Simulation summary

Calculations on a neutral Ni vacancy in Fe4CoPd2Ni in P4/mmm (32-atom cell, from the pure elements) with PBEsol yield a formation energy of 2.04 eV.

Calculations on the (100) surface plane of Hg₂SnCs₂Te₄ in C2/m (film 8.1 angstroms in thickness) with HSE06 yield a surface energy of 0.15 J/m2.

With r2SCAN, we obtain for SnPd₂Sc₂ in P4/mbm a volume of 19.0 Å³/atom.

With r²SCAN+rVV10, we obtain for the neutral V_Si defect in Co₂MnSi in P4/mmm (pure-element reservoirs, 32-atom supercell) a formation energy of 4.24 eV.

With BEEF-vdW, we obtain for the neutral Mo_Te defect (site 5 of 6) in Mo₃WSe₂Te₆ in Cm (pure-element reservoirs, 24-atom supercell) (remark: doubtful: it includes the strain energy of another functional's geometry) a formation energy of 3.81 eV.

Calculations on the (11-20) surface of SrIrCoO6 in P312 (10.1 Å film) with HSE06 (remark: doubtful: the run may have ended in a false, metastable or unconverged electronic or spin state) yield a theoretical band gap of 0.54 eV.

Calculations on the (112̄0) surface plane of Fe₂Si in P3̄m1 (film 3.9 angstroms in thickness) with PBEsol yield a surface energy of 2.34 J/m2.

Calculations on the (010) surface plane of Mo₂WGe₆ in Fmmm (film 8.2 angstroms in thickness) with r²SCAN+rVV10 yield a density of states within about 0.2 eV of the Fermi level of 0.562 states/eV per atom.

Calculations on the Sn_Sb defect (site 1 of 2) in Ga₄PAs₂Sb in P3m1 (1 of 6 replaced) with r2SCAN yield a substitution energy of 0.57 eV.

Calculations on the W_Cd defect in orthorhombic CdP₂ (1 of 8 replaced) with HSE06 yield a theoretical widest gap near the Fermi level of 0.780 eV and a theoretical gap between filled and empty levels of 0.780 eV. As measured, undoped CdP2 (P43212) has a band gap of 2.02 eV (single crystal, 293 K).

With r2SCAN, we obtain for AlIn₄P₂Sb₃ in P1 a lattice constant a of 4.370 Å, a lattice constant b of 6.201 Å and a lattice constant c of 11.64 Å.

Calculations on a neutral Co vacancy in ErCoGa5 in P4/mmm (28-atom cell) with r2SCAN (remark: doubtful) yield a density of states within about 0.4 eV of the Fermi level of 0.704 states/eV per atom.

With r2SCAN, we obtain for Ga₅Ir₂Ba in C2/m a volume of 20.5 Å³/atom.

With BLYP, we obtain for tetragonal HfSrO₃ a theoretical widest gap near the Fermi level of 4.184 eV and a theoretical gap between filled and empty levels of 4.184 eV. In experiments on HfSrO3 (cubic perovskite, Pm-3m), the band gap is 6.1 eV.

Calculations on AgMg₂BaSi in I4mm with PBEsol yield a formation energy of -0.31 eV/atom.

Calculations on the neutral Sb_Pb defect (next to 3 Sb) in Pb₂K₂AsSb in P3m1 (pure-element reservoirs, 24-atom supercell) with HSE06 (remark: doubtful: it includes the strain energy of another functional's geometry) yield a formation energy of 0.47 eV.